When Ta2WC2Si (I4mm) is calculated with HSE06 hybrid DFT, the near-Fermi-level density of states (DOS, window half-width ≈ 0.2 eV) is 0.315 states/eV per atom. We ran r2SCAN meta-GGA on ScTa2 (Fd-3m) and found that its near-Fermi-level density of states (DOS, window half-width ≈ 0.2 eV) is 2.134 states/eV per atom, its direction-averaged Drude plasma frequency is 4.077 eV and its (ρλ)_avg over directions is 7.884 10⁻¹⁶ Ω m². When Au2AgNiIn2 (P-4m2) is calculated with HSE06 hybrid DFT, the near-Fermi-level density of states (DOS, window half-width ≈ 0.2 eV) is 0.365 states/eV per atom. We ran r²SCAN+SOC on Mo4Pt (R-3m) and found that its near-Fermi-level density of states (DOS, window half-width ≈ 0.2 eV) is 0.754 states/eV per atom. We ran r2SCAN meta-GGA on ZnLaAg2 (R-3m) and found that its near-Fermi-level density of states (DOS, window half-width ≈ 0.2 eV) is 0.712 states/eV per atom, its average Fermi velocity is 5.009 10⁵ m/s, its Hill-averaged shear modulus G_H is 22.67 GPa, its Hill-averaged Young's modulus is 61.07 GPa, its c11 is 111.8 GPa and its c12 is 61.16 GPa. When VRhGa (I4mm) is calculated with r2SCAN meta-GGA, the near-Fermi-level density of states (DOS, window half-width ≈ 0.2 eV) is 0.754 states/eV per atom, the average Fermi velocity is 2.932 10⁵ m/s, the direction-averaged Drude plasma frequency is 3.959 eV, the Drude ħω_p (ab-plane component) is 3.416 eV, the c-axis Drude plasma frequency is 4.867 eV and the (ρλ)_avg over directions is 11.04 10⁻¹⁶ Ω m². We ran r²SCAN-L on AgPtCu (P4/nmm) and found that its near-Fermi-level density of states (DOS, window half-width ≈ 0.2 eV) is 0.366 states/eV per atom. When Ba2NbS2Se2 (I4/mmm) is calculated with r2SCAN meta-GGA, the near-Fermi-level density of states (DOS, window half-width ≈ 0.2 eV) is 0.535 states/eV per atom. We ran AM05 on Ni2ScGe2 (I4/mmm) and found that its near-Fermi-level density of states (DOS, window half-width ≈ 0.2 eV) is 0.778 states/eV per atom. We ran HSE06 hybrid DFT on LaYGe2 (Amm2) and found that its near-Fermi-level density of states (DOS, window half-width ≈ 0.2 eV) is 0.513 states/eV per atom and its average Fermi velocity is 4.474 10⁵ m/s. We ran WC on SrMnGe (P4/nmm) (uniaxial strain ∥ [001]: -1%) and found that its near-Fermi-level density of states (DOS, window half-width ≈ 0.2 eV) is 0.681 states/eV per atom, its spin polarization P close to the Fermi level is -29.25 % and its maximum local spin moment is 2.208 μB. In experiments on unstrained SrMnGe (P4/nmm), the ordered moment is 3.29 μB (for Mn, at a low temperature, by neutron diffraction). We ran HSE06 hybrid DFT on LaPt2CuSi2 (P-3m1) and found that its near-Fermi-level density of states (DOS, window half-width ≈ 0.2 eV) is 0.393 states/eV per atom.